Simulation summary

We ran r²SCAN on Fe₅Pd (No. 164) and found that its magnetization M is 2.44 μB/atom.

When Ca₂O₆PdZr (No. 146) is calculated with r²SCAN, the calculated smallest valence-to-conduction band separation at the same k-point is 2.32 eV.

We ran r²SCAN+U+rVV10 on Li₂MoO₁₅P₅ (No. 11) (remark: the magnetic order is undecided) and found that its largest site-resolved magnetic moment is 1.75 μB, its saturation magnetisation μ_0M_s is 0.12 T and its lowest energy among non-FM spin configurations, referenced to FM is 0.0 meV per magnetic atom.

When CsF₂Hg (No. 119) is calculated with r²SCAN, the magnetization M is 0.00 μB/atom.

Measurements on Fe2N (Pbcn) find an ordered moment of 0.06 μB (for Fe, average moment per Fe). Measurements on Fe2N (ζ, Pbcn) find a saturation moment per atom of 0.033 μB. When ε-Fe₂N is calculated with r²SCAN (remark: the magnetic order is undecided), the largest site-resolved magnetic moment is 2.66 μB, the saturation magnetisation μ_0M_s is 0.73 T, the abs((N_↑ − N_↓)/(N_↑ + N_↓)) at E_F is 7 % and the lowest energy among non-FM spin configurations, referenced to FM is -15.2 meV per magnetic atom.

We ran HSE06 on AlCoIn₂O₆ (No. 38) and found that its calculated band-gap energy is 2.44 eV.

We ran r²SCAN on RuSiW (No. 62) and found that its magnetization M is 0.00 μB/atom.

When Ag₃GaSe₄Sr (No. 12) is calculated with r²SCAN, the magnetization M is 0.00 μB/atom.

When Hf₃MoN₆ (No. 189) is calculated with r²SCAN, the magnetization M is 0.00 μB/atom.

When AuLa₁₂Ni₆ (No. 204) is calculated with r²SCAN, the magnetization M is 0.00 μB/atom.

We ran HSE06 on CMgN₂ (No. 166) and found that its calculated band-gap energy is 5.05 eV.

We ran r²SCAN on AlNb₂Ti (No. 166) and found that its calculated density is 6.31 g/cm^3, its cohesive energy (E_coh) is 5.48 eV/atom and its density of states at the Fermi energy is 0.889 per eV per atom.

We ran r²SCAN+rVV10 on Ni₃PdSb₃ (No. 63) and found that its ΔE_f is -0.23 eV/atom.

When I₄Na₂V (No. 141) is calculated with r²SCAN+U+rVV10, the stabilization energy of the best altermagnetic state over the best non-altermagnetic state is 0.8 meV per magnetic atom, the average AM spin splitting is 0.032 eV and the maximal altermagnetic spin-splitting energy is 0.16 eV.

When alpha-B₆O is calculated with GGA-PBEsol, the magnetization M is 0.00 μB/atom.

We ran r²SCAN on AlGeMn₄ (No. 38) and found that its magnetization M is 1.03 μB/atom.